Calculations on thortveitite-type indium disilicate (uniaxial strain ε = +2% along [001]) with HSE yield a unit cell dimension a of 6.604 Å, a unit-cell edge length b of 8.572 Å, a cell length c of 4.810 Å, a ρ of 4.982 g/cc, a mean distance to the closest neighbouring atom of 1.716 Å and a minimum first-shell distance around O of 1.612 Å. Experiment gives In2Si2O7 (C2/m) a = 6.626, b = 8.604, c = 4.707 Å (single crystal, 300 K, single-crystal X-ray diffraction, on the paper's own axes). Experiment gives unstrained In2Si2O7 (C2/m) a density of 5112 kg/m³.
With r²SCAN, we obtain for In3Ga2As4Sb (No. 160) ((0001) plane strained biaxially by +2%) a unit cell dimension a of 4.345 Å, a cell length c of 51.92 Å, a ρ of 5.312 g/cc, a mean distance to the closest neighbouring atom of 2.575 Å, a minimum first-shell distance around As of 2.455 Å and a distance from arsenic to the furthest atom in its first coordination sphere of 2.656 Å.
Calculations on NaLiCuPS4 (No. 82) ((001) plane strained biaxially by -1.6%) with r²SCAN yield a unit cell dimension a of 5.905 Å, a cell length c of 8.958 Å, a ρ of 2.687 g/cc, a mean distance to the closest neighbouring atom of 2.225 Å, a minimum first-shell distance around Li of 2.451 Å and a distance from lithium to the furthest atom in its first coordination sphere of 2.451 Å.
Calculations on AgBTe2 (No. 9) (under 4 GPa) with GGA-PBEsol yield a unit cell dimension a of 4.377 Å, a unit-cell edge length b of 14.16 Å, a cell length c of 5.970 Å, a ρ of 7.095 g/cc, a mean distance to the closest neighbouring atom of 2.206 Å and an average Te-site bond length (first coordination sphere) of 2.174 Å.
Calculations on Si3C (No. 156) (under 6 GPa) with r²SCAN yield a unit cell dimension a of 3.347 Å, a cell length c of 17.43 Å, a ρ of 2.836 g/cc, a mean distance to the closest neighbouring atom of 2.000 Å, a minimum first-shell distance around C of 1.890 Å and a distance from carbon to the furthest atom in its first coordination sphere of 2.009 Å.
With r²SCAN, we obtain for K3Ag3Bi2 (R-3m) a unit cell dimension a of 6.198 Å, a cell length c of 23.17 Å, a ρ of 5.552 g/cc, a mean distance to the closest neighbouring atom of 3.147 Å and a Bi–neighbour distance averaged over the 3 closest atoms of 2.810 Å.
Calculations on CdZn3O4 (No. 166) with GGA-PBEsol yield a unit cell dimension a of 3.081 Å, a cell length c of 30.51 Å, a ρ of 7.400 g/cc and a mean distance to the closest neighbouring atom of 2.163 Å.
Calculations on YPtAg (No. 63) with r²SCAN yield a unit cell dimension a of 4.533 Å, a unit-cell edge length b of 9.628 Å, a cell length c of 5.610 Å, a ρ of 10.63 g/cc and a mean distance to the closest neighbouring atom of 2.865 Å.
Calculations on cubic strontium titanate (No. 221) with r²SCAN yield a unit cell dimension a of 3.907 Å, a ρ of 5.109 g/cc, a mean distance to the closest neighbouring atom of 2.115 Å and a Ti–neighbour distance averaged over the 6 closest atoms of 1.953 Å. When it is measured, a = 3.9 Å (cubic) and the density is 5.12 g/cm³ (tausonite, cubic perovskite).
Calculations on wurtzite cadmium telluride ((11-20) plane strained biaxially by +3%) with HSE yield a unit cell dimension a of 4.713 Å, a cell length c of 7.826 Å, a ρ of 5.451 g/cc, a mean distance to the closest neighbouring atom of 2.862 Å, a minimum first-shell distance around Cd of 2.862 Å and a distance from cadmium to the furthest atom in its first coordination sphere of 2.897 Å. In experiments on unstrained CdTe (wurtzite, P63mc), a = 4.57, c = 7.47 Å (298 K) and the density is 5.9 g/cm³ (300 K).
With HSE, we obtain for CdZn2STe2 (No. 119) a unit cell dimension a of 4.268 Å, a cell length c of 18.19 Å, a ρ of 5.316 g/cc, a mean distance to the closest neighbouring atom of 2.568 Å and a Cd–neighbour distance averaged over the 4 closest atoms of 2.793 Å.
With r²SCAN, we obtain for Mg3IrGa3Ge2 (No. 189) a unit cell dimension a of 6.768 Å, a cell length c of 3.973 Å, a ρ of 6.528 g/cc and a mean distance to the closest neighbouring atom of 2.626 Å.
With HSE, we obtain for SiGe (No. 164) ((0001) plane strained biaxially by +0.75%) a unit cell dimension a of 3.936 Å, a cell length c of 6.441 Å, a ρ of 3.870 g/cc, a mean distance to the closest neighbouring atom of 2.404 Å, a minimum first-shell distance around Ge of 2.416 Å and a distance from germanium to the furthest atom in its first coordination sphere of 2.431 Å.
Calculations on SrCu2O3 (No. 65) (under 15 GPa) with GGA-PBEsol yield a unit cell dimension a of 3.826 Å, a unit-cell edge length b of 11.28 Å, a cell length c of 3.166 Å, a ρ of 6.383 g/cc, a mean distance to the closest neighbouring atom of 1.961 Å and a distance from copper to the furthest atom in its first coordination sphere of 1.914 Å. Experiment gives SrCu2O3 (Cmmm) a = 3.93 Å (290 K, powder X-ray diffraction, on the paper's own axes).
Calculations on β-bismuth tetratitanate with HSE yield a unit cell dimension a of 14.71 Å, a unit-cell edge length b of 3.760 Å, a cell length c of 10.16 Å, a ρ of 6.326 g/cc, a mean distance to the closest neighbouring atom of 1.933 Å and a lattice angle β of the conventional cell of 132.8 degrees. Experimentally, Bi2Ti4O11 (C2/c) has a density of 6.1 g/cm³ (single crystal, pycnometric).
With r²SCAN, we obtain for Sc2AsPO6 (No. 160) a unit cell dimension a of 5.704 Å, a cell length c of 15.30 Å, a ρ of 3.371 g/cc and a mean distance to the closest neighbouring atom of 1.785 Å.